Calculated properties

| compound | symmetry | case | method | remark | result | experiment |
|---|---|---|---|---|---|---|
| MnFePtNi | Pmmm, #47 | (001) biaxial strain, ε = -1.6% | PBEsol | - | longest center-to-vertex distance in the Pt coordination polyhedron 2.596 Å; out-of-plane strain normal to (001) 1.571 % | - |
| CrNiTe<sub>2</sub> | P-3m1, #164 | +3% strain applied along the [11-20] axis | PBEsol | - | average volume per atom 19.1 Å^3/atom | - |
| ZrNiCu | P-62m, #189 | +1.5% strain applied along the [1-100] axis | r2SCAN | - | electronic DOS in a window of about ±0.2 eV centered on the Fermi energy 0.688 states/eV per atom; strain-induced change in total energy 0.946 meV/atom; uniaxial stress σ (positive in tension) 1.403 GPa | - |
| YTlGe | Cmcm, #63 | - | MACE-MPA-0 (machine-learned potential) | - | bulk modulus B 56 GPa | - |
| cubic BaZrO<sub>3</sub> | Pm-3m, #221 | 6 GPa | PBE | - | calculated E<sub>g</sub> (direct) 3.451 eV | BaZrO3 (cubic perovskite, Pm-3m) at ambient pressure: smallest direct gap 4.86 eV (UV-visible transmittance) |
| GeSiO<sub>4</sub> | I-4, #82 | (110) biaxial strain, ε = -2.4% | PBEsol | - | average volume per atom 14.9 Å^3/atom | - |
| Ta<sub>2</sub>Nb<sub>2</sub>Mo<sub>2</sub>C<sub>3</sub> | C2/m, #12 | (001)-plane biaxial strain: +3%, cell clamped out of plane | PBEsol | - | electronic DOS in a window of about ±0.2 eV centered on the Fermi energy 0.408 states/eV per atom; strain-induced change in total energy 41.10 meV/atom; average in-plane stress (tensile positive) 15.95 GPa | - |
| IrMoO<sub>4</sub> | Cmmm, #65 | 20 GPa | PBE | not the ground state | longest center-to-vertex distance in the O coordination polyhedron 1.989 Å; ΔV/V<sub>0</sub> -6.632 % | - |
| TeSe2 | P43212 | +2% biaxial strain in the (110) plane, other dimensions held | PBE | - | average distance from each atom to its closest neighbor 2.614 Å; minimum first-shell distance around Te 2.613 Å; longest center-to-vertex distance in the Te coordination polyhedron 2.823 Å | - |
| BP | R3m, #160 | - | rVV10 | - | bulk modulus B 68 GPa | BP (zinc blende, F-43m): bulk modulus 173 GPa (elastic measurements) |
| LaYAl2O6 | I-42m | -2.4% uniaxial strain along [100] | PBEsol | - | effective mass of electrons 0.62 mₑ | - |
| Zr<sub>4</sub>H<sub>5</sub> | P-42m, #111 | - | LDA | - | calculated electronic band gap 0.00 eV | - |
| MgZn4O5 | Cm | +1% biaxial strain in the (100) plane | r2SCAN | - | strain-induced change in total energy 1.389 meV/atom; average in-plane stress (tensile positive) 1.995 GPa | - |
| GeSi7 | Cm | - | GFN1-xTB (tight binding) | - | lowest optical-branch frequency at the BZ center (negative for an imaginary mode) 81.74 cm-1 | - |
| Na6AsPSe8 | P-4 | +0.75% biaxial strain in the (001) plane | mBJ | - | calculated E<sub>g</sub> (direct) 1.495 eV | - |
| NbTiSi<sub>2</sub> | Cmmm, #65 | - | PET-OMAD-S (machine-learned potential) | - | enthalpy of formation -0.50 eV atom⁻¹ | - |